1. ScAu₂ (#139): r2SCAN, with independent particles 365 nm k value of the film 1.78, thin-film refractive index (n) at λ = 365 nm 2.61
2. CuGa₅Se₈ (#111): HISS HISS-predicted energy gap 1.88 eV, computed difference between the lowest direct and fundamental band gaps (E_dir − E_g) in HISS 0.09 eV
3. Li₅Cu₆(P₂O₇)₄ (#2): r2SCAN+U ρ_calc 3.66 g/cm^3, energy above the convex hull of competing phases 17 meV atom⁻¹, electronic density of states at the Fermi level N(E_F) 0.18 per eV per atom
4. BaAu₃Cd₂ (#62), (210)-oriented surface: r²SCAN electron work function 4.05 eV
5. Pa₂Co₆C (#225): revTPSS enthalpy of formation -0.32 eV per atom
6. kesterite Cu₂ZnGeS₄ (#82), temperature: 600, bands: hse06, carriers: electrons, doping: 19: strained cells' stresses (r2SCAN) input longitudinal modulus for the AMSET calculation 133 GPa
7. ErNiGa₄ (#63): r²SCAN r2SCAN resistivity of a square wire of width 8 nm at room temperature, including any spin-orbit correction 29.1 uOhm cm, electron Drude lifetime τ_D at room temperature from r2SCAN, with spin–orbit correction if any 9.5 fs, phonon contribution to the resistivity at 77 K from Ziman's formula with the r2SCAN functional and any spin-orbit coupling (SOC) correction 3.96 uOhm cm, ħω_p (r2SCAN, incl. any SOC correction) 4.90 eV, phonon-limited (1/ρ)(dρ/dT) at room temperature 0.352 % per K, ρ_max/ρ_min over directions (r2SCAN, SOC-corrected where applicable) 2.35
8. NaGe₃P₃ (#26): r²SCAN V/N 22.8 Å³/atom; vs lab value: volume = 22.51 Å³/atom (93 K, diffraction)
9. HgMn₂Te₄ (#227), (310)-oriented surface: r²SCAN surface energy per unit area 0.35 J/m2
10. ordered Cd₀.₂₅Zn₀.₇₅Se (#215): HSE computed bandgap energy 2.10 eV; vs lab value: Cd0.25Zn0.75Se (alloy, F-43m): band gap = 2.46 eV (film, 15 K, photoluminescence)
11. As₂Te₂Se (#166), temperature: 900, bands: hse06, carriers: holes, doping: 19: r2SCAN's bands fitted to HSE06's (with spin-orbit coupling) energy gap E_g of the band structure used, at the HSE06+SOC level 0.64 eV
12. CaB2C6 (Cmmm): r2SCAN+rVV10 ρ_calc 2.16 g/cm^3, energy above the convex hull of competing phases 32 meV atom⁻¹, cohesive energy E_c 7.00 eV per atom, electronic density of states at the Fermi level N(E_F) 0.00 per eV per atom